rock-salt scandium mononitride [Fm-3m]; r2SCAN; atomic volume: 11.4 Å3/atom; vs lab value: volume = 11.46 Å³/atom (diffraction)